Calculated properties

SnHgAg<sub>2</sub>S<sub>2</sub>Te<sub>2</sub> [C2, No. 5] by r²SCAN0 → theoretical largest eigenvalue gap in the neighborhood of the Fermi level 1.525 eV, theoretical energy gap between occupied and unoccupied states 1.525 eV
tetradymite-type Sb<sub>2</sub>SeTe<sub>2</sub>, Mo<sub>Sb</sub>, sublattice concentration 1/14 by HSEsol → theoretical largest eigenvalue gap in the neighborhood of the Fermi level 0.408 eV, theoretical energy gap between occupied and unoccupied states 0.408 eV, M<sub>tot</sub> per cell 3 Bohr magnetons, maximum site-projected spin moment 2.281 Bohr magnetons; vs experimental value: undoped Sb2SeTe2 (R-3m): band gap = 0.34 eV (296 K, optical transmission)
In<sub>4</sub>TlI<sub>5</sub> [Immm, No. 71] by r2SCAN → theoretical largest eigenvalue gap in the neighborhood of the Fermi level 1.581 eV, theoretical energy gap between occupied and unoccupied states 1.581 eV
KSe [P-62m, No. 189], neutral V<sub>Se</sub> (site 1 of 2), 36 atoms per supercell by HSE06 → theoretical largest eigenvalue gap in the neighborhood of the Fermi level 1.772 eV, theoretical energy gap between occupied and unoccupied states 1.772 eV
Ga4Al3P4As3 [Cm], neutral P-on-Ga antisite (site 3 of 4), 42-atom cell by r²SCAN+rVV10+SOC → theoretical largest eigenvalue gap in the neighborhood of the Fermi level 0.928 eV, theoretical energy gap between occupied and unoccupied states 0.430 eV
BaSc2O4 [Cmcm] by PBEsol → theoretical largest eigenvalue gap in the neighborhood of the Fermi level 2.520 eV, theoretical energy gap between occupied and unoccupied states 2.520 eV
AgLaBaS<sub>3</sub> [C2/m, No. 12] by vdW-DF2 → theoretical largest eigenvalue gap in the neighborhood of the Fermi level 1.256 eV, theoretical energy gap between occupied and unoccupied states 1.256 eV
Hg3ZrSe2Br6 [P21/c], Al substituting for Hg (site 1 of 2), 8.33% Al by HSE06 (remark: doubtful: a missing or small moment may come from starting with too little spin, or none) → theoretical largest eigenvalue gap in the neighborhood of the Fermi level 2.572 eV, theoretical energy gap between occupied and unoccupied states 0.000 eV
Cu3VS2Te2 [Cmm2] by PBEsol → theoretical largest eigenvalue gap in the neighborhood of the Fermi level 0.496 eV, theoretical energy gap between occupied and unoccupied states 0.496 eV
HgSr<sub>2</sub>P<sub>2</sub> [Cmc2<sub>1</sub>, No. 36], neutral V<sub>Sr</sub> (9-fold site), 30 atoms per supercell by HSE06 → theoretical largest eigenvalue gap in the neighborhood of the Fermi level 0.967 eV, theoretical energy gap between occupied and unoccupied states 0.000 eV
BaHfP2O8 [C2/m] by HISS → theoretical largest eigenvalue gap in the neighborhood of the Fermi level 7.750 eV, theoretical energy gap between occupied and unoccupied states 7.750 eV
Zn<sub>5</sub>Hg<sub>2</sub>Se<sub>2</sub>Te<sub>5</sub> [P1, No. 1] by PBEsol → theoretical largest eigenvalue gap in the neighborhood of the Fermi level 0.260 eV, theoretical energy gap between occupied and unoccupied states 0.260 eV
GeSiCSn [I212121], Sb substituting for Sn, 1 in 8 by HSE06 → theoretical largest eigenvalue gap in the neighborhood of the Fermi level 0.728 eV, theoretical energy gap between occupied and unoccupied states 0.000 eV
ZnTe, Ga<sub>Zn</sub>, 6.25% Ga substitution by PBEsol → theoretical largest eigenvalue gap in the neighborhood of the Fermi level 0.947 eV, theoretical energy gap between occupied and unoccupied states 0.000 eV; vs experimental value: undoped ZnTe (sphalerite, F-43m): band gap = 2.2 eV
Al<sub>2</sub>Ga<sub>4</sub>PAs<sub>5</sub> [R3, No. 146] by HSE06 → theoretical largest eigenvalue gap in the neighborhood of the Fermi level 1.672 eV, theoretical energy gap between occupied and unoccupied states 1.672 eV
scheelite-type MoBaO<sub>4</sub> [I4<sub>1</sub>/a, No. 88], Si<sub>O</sub>, sublattice concentration 1/16 by PBEsol → theoretical largest eigenvalue gap in the neighborhood of the Fermi level 1.890 eV, theoretical energy gap between occupied and unoccupied states 0.775 eV; vs experimental value: undoped MoBaO4 (I41/a): band gap = 4.43 eV (Urbach fit of absorption edge)
Ag2Bi2O2SSe [P4mm] by vdW-DF2 → theoretical largest eigenvalue gap in the neighborhood of the Fermi level 0.563 eV, theoretical energy gap between occupied and unoccupied states 0.563 eV
Pb<sub>7</sub>S<sub>3</sub>Se<sub>3</sub>Te [Cm, No. 8], neutral V<sub>Se</sub> (site 2 of 3), 42 atoms per supercell by HSE06 → theoretical largest eigenvalue gap in the neighborhood of the Fermi level 0.815 eV, theoretical energy gap between occupied and unoccupied states 0.815 eV
In2Ga2PAs3 [P-4m2], Pb substituting for Ga, 1 in 8 by HSE06 → theoretical largest eigenvalue gap in the neighborhood of the Fermi level 0.434 eV, theoretical energy gap between occupied and unoccupied states 0.000 eV
Al<sub>2</sub>Te<sub>3</sub> [I4<sub>1</sub>md, No. 109] by HSE06 → theoretical largest eigenvalue gap in the neighborhood of the Fermi level 2.450 eV, theoretical energy gap between occupied and unoccupied states 2.450 eV; vs experimental value: Al2Te3 (phase not stated): band gap = 2.5 eV
ordered In<sub>0.125</sub>Ga<sub>0.875</sub>As [Pm, No. 6] by HSE06 → theoretical largest eigenvalue gap in the neighborhood of the Fermi level 1.095 eV, theoretical energy gap between occupied and unoccupied states 1.095 eV
Bi<sub>2</sub>ScS<sub>4</sub>Cl [C2/m, No. 12], P<sub>S</sub> (next to 1 Bi and 2 Sc), sublattice concentration 1/12 by HSE06 → theoretical largest eigenvalue gap in the neighborhood of the Fermi level 2.121 eV, theoretical energy gap between occupied and unoccupied states 0.000 eV
BeZn3Se4 [R3m] by rMS-RPBEl → theoretical largest eigenvalue gap in the neighborhood of the Fermi level 2.060 eV, theoretical energy gap between occupied and unoccupied states 2.060 eV
KGeTe<sub>3</sub> [P-1, No. 2] by rev-vdW-DF2 → theoretical largest eigenvalue gap in the neighborhood of the Fermi level 0.765 eV, theoretical energy gap between occupied and unoccupied states 0.765 eV